Calculated properties

tetragonal MnNaAs (P4/nmm, No. 129) by LDA -> highest spin magnetic moment among all atomic sites 3.046 μB; vs lab value: ordered moment 4.01 μB (powder, for Mn, 14 K, neutron diffraction)
FePtPdNi (Pmmm), at 16 GPa by PBE -> calculated bandgap 0.0 eV
cubic Ni2CoPd (F-43m, No. 216) by SevenNet-l3i5 (machine-learned potential) -> ΔHf 0.2 eV per atom
monoclinic NiPtFe2 (P2/m, No. 10), -1.5% uniaxial deformation along [010] by PBE -> magnetization M 1.6 μ_B/atom
trigonal NiSc5N6 (P-3m1, No. 164) by LDA -> highest spin magnetic moment among all atomic sites 0.527 μB
orthorhombic PdPtFeCr (Pmm2, No. 25) by rSCAN -> atomic volume 14 Å³ per atom
rhombohedral Co3IrSi4 (R3, No. 146) by PET-OMat-S (machine-learned potential) -> lowest zone-center optical phonon frequency (negative if imaginary) 121.4 cm-1
TiNi4Al (F-43m) by PBEsol -> atomic volume 12 Å³ per atom
KBiTi2O6 (P4/mmm), at 2.5 GPa by PBEsol -> relative volume variation -1.279 %
zinc-blende AlP (F-43m), -3% biaxial strain in the (110) plane, other dimensions held by PBE -> lowest zone-center optical phonon frequency (negative if imaginary) 456.4 cm-1
tetragonal ordered Sc0.5In0.5N (P4/mmm, No. 123) by SCAN (remark: doubtful) -> orientationally averaged effective hole mass (harmonic average) 0.530 m0
orthorhombic ordered W0.25Mo0.75Se2 (Pmm2, No. 25) by rev-vdW-DF2 -> atomic volume 21 Å³ per atom
orthorhombic NiNa2O2 (Immm, No. 71), +1% uniaxial deformation along [100] by PBEsol -> atomic volume 12 Å³ per atom; vs lab value: unstrained NiNa2O2 (Cmc21): volume 11.84 Å³/atom (diffraction)
Cu2O (Pn-3m), -1.5% uniaxial strain along [001] by PBE -> atomic volume 13 Å³ per atom; vs lab value: unstrained Cu2O (Pn-3m): volume 12.97 Å³/atom (diffraction)
B6N5As (P-6m2) by rev-vdW-DF2 -> ΔHf -0.2 eV per atom
monoclinic Zn2Cd3S3Se2 (Cm, No. 8) by PBEsol -> orientationally averaged effective hole mass (harmonic average) 0.254 m0
cubic Nb3HfN4 (Pm-3m, No. 221) by MACE-MPA-0 (machine-learned potential) -> ΔHf -1.1 eV per atom
tetragonal V4NbSi3 (I4/mcm, No. 140) by PET-OMAD-S (machine-learned potential) -> lowest zone-center optical phonon frequency (negative if imaginary) 117.1 cm-1
tetragonal Sn2P (I4_1/amd, No. 141), (001) biaxial strain, ε = +2.25% by PBEsol -> atomic volume 23 Å³ per atom
wurtzite CdSe, (0001) biaxial strain, ε = -1.6% by PBEsol (remark: without LO-TO splitting) -> maximum zone-center phonon frequency (no LO-TO splitting) 188 cm-1
hexagonal Ir3LaSi2 (P6/mmm, No. 191), pressurized to 5 GPa by PBEsol -> N(E) within ~0.2 eV of EF 0.247 states/eV per atom
rhombohedral ordered Mg0.75Zn0.25S (R-3m, No. 166), pressurized to 6 GPa by PBEsol -> a 3.561 angstrom, c lattice constant 34.84 angstrom, density 3.470 g/cm^3, mean NN distance 2.509 angstrom, mean bond length between the S site and its 6 nearest neighbours 2.517 angstrom
rhombohedral HgPbI4 (R-3m, No. 166) by LDA (remark: without LO-TO splitting) -> maximum zone-center phonon frequency (no LO-TO splitting) 134 cm-1
rhombohedral AlGa5N6 (R3, No. 146) by HSE06 -> calculated smallest direct gap 3.589 eV
Mg2SSe (R-3m), +1.2% biaxial strain in the (11-20) plane by PBEsol+D3(BJ) -> atomic volume 19 Å³ per atom
MgZn3O4 (P3m1), +1% biaxial strain in the (0001) plane by GW (G0W0 from PBEsol) -> calculated smallest direct gap 2.526 eV; vs lab value: Mg0.25Zn0.75O (alloy, wurtzite, P63mc): band gap 3.8 eV (film, 300 K, optical absorption)
tetragonal AlSc2InN4 (P-4m2, No. 115), -0.75% uniaxial deformation along [100] by PBE -> calculated smallest direct gap 1.671 eV
trigonal Ni2Co4FeMn (P3m1, No. 156), (0001) biaxial strain, ε = -2% by PBEsol -> atomic volume 10 Å³ per atom
tetragonal SnZnCu2S4 (I-42m, No. 121), +0.5% uniaxial deformation along [001] by PBE -> E_strain 0.072 meV atom⁻¹, applied uniaxial stress (σ > 0 for tension) 0.249 GPa
rhombohedral NbWCSi (R3m, No. 160) by SevenNet-l3i5 (machine-learned potential) -> GH 65.01 GPa, polycrystalline Young's modulus (Hill) 174.7 GPa, C11 243.0 GPa, C12 104.8 GPa, C13 187.2 GPa, C33 342.9 GPa
TiTaNbRu3 (Pmm2), -0.75% biaxial strain in the (001) plane by PET-OMAD-S (machine-learned potential) -> E_strain 0.691 meV atom⁻¹, average of the two in-plane principal stresses (tension taken as positive) -1.071 GPa
orthorhombic Ga3Fe3N4Cl4 (Imm2, No. 44), (001) biaxial strain, ε = +0.8% by MACE-MPA-0 (machine-learned potential) -> atomic volume 15 Å³ per atom